Calculated properties

At the DFT (r2SCAN) level, LaGeBO$_5$ [No. 144] shows an average volume per atom of 12.2 Å³ per atom. Measurements on it find a volume of 12.23 Å³/atom (diffraction). According to r²SCAN+rVV10, HfTeSe [No. 156] has an average volume per atom of 28.1 Å³ per atom. At the r²SCAN+U level, Fe10O11 [P-1] shows an average volume per atom of 10.4 Å³ per atom. According to r²SCAN+rVV10, RhSbS [P213] has an average volume per atom of 18.4 Å³ per atom. At the DFT (r2SCAN) level, BaLa2Ru [R-3m] shows an average volume per atom of 39.8 Å³ per atom. According to DFT (r2SCAN), RhCu$_4$ [No. 166] has an average volume per atom of 12.1 Å³ per atom. According to DFT (r2SCAN), Heusler ScPd$_2$In has an average volume per atom of 17.4 Å³ per atom. According to HSE06+D3, Nd3AlTe6 [Cmc21] has an average volume per atom of 32.4 Å³ per atom.